Simulation summary

Compound	Symmetry	System	Method	Result	observed
Pb2ZrTiO6 (PZT 50/50)	Amm2, No. 38	+4.5% biaxial strain in the (001) plane	GGA-PBEsol	length of lattice vector a 8.291 Å; b-axis length 6.030 Å; lattice constant c 5.726 Å; volumetric mass density 7.534 g/cm^3; average nearest-neighbor distance ⟨dNN⟩ 2.029 Å; shortest Pb nearest-neighbour distance 2.338 Å	-
L10 NiFe	-	-	SCAN	magnetization M 1.73 Bohr magnetons per atom	Fe0.5Ni0.5 (alloy, Fm-3m): saturation moment per atom = 1.69 μB (experimental value quoted from Swartzendruber et al.)
spinel MgLu2Se4	-	-	GGA-PBE	volumetric mass density 5.986 g/cm^3; average nearest-neighbor distance ⟨dNN⟩ 2.668 Å; length of lattice vector a 11.53 Å; ⟨dNN⟩ (Lu site, 6-fold coordination) 2.818 Å	a = 11.43 Å (powder, experimental value quoted from ICSD)
Ti3V2Ge3	P6_3/mcm, No. 193	-	r²SCAN	formation enthalpy -0.67 eV/atom	-
NbVCSn	P3m1	at 12 GPa	GGA-PBEsol	DOS near EF (about ±0.2 eV) 0.779 states/eV per atom; spin polarization near the Fermi level -2.35 %; maximum site-projected spin moment 0.697 Bohr magnetons	-
Zn6SSe5	P3m1, No. 156	-	Stillinger-Weber (force field)	elastic constant C44 28.60 GPa; νH 0.314; longitudinal sound velocity vl (polycrystalline) 4.610 km s⁻¹; aggregate shear-wave velocity VS 2.402 km s⁻¹; elastic Debye temperature θD 284.2 K	-
GaAl3N4	P-43m, No. 215	-	GW (G₀W₀@PBE)	computed band-gap energy 4.75 eV	Al0.75Ga0.25N (alloy, wurtzite, P63mc): band gap = 5.25 eV (film, 300 K, deep-UV photoluminescence)
HfTi3Si4	Pmmm	-	r²SCAN	DOS near EF (about ±0.2 eV) 0.489 states/eV per atom	-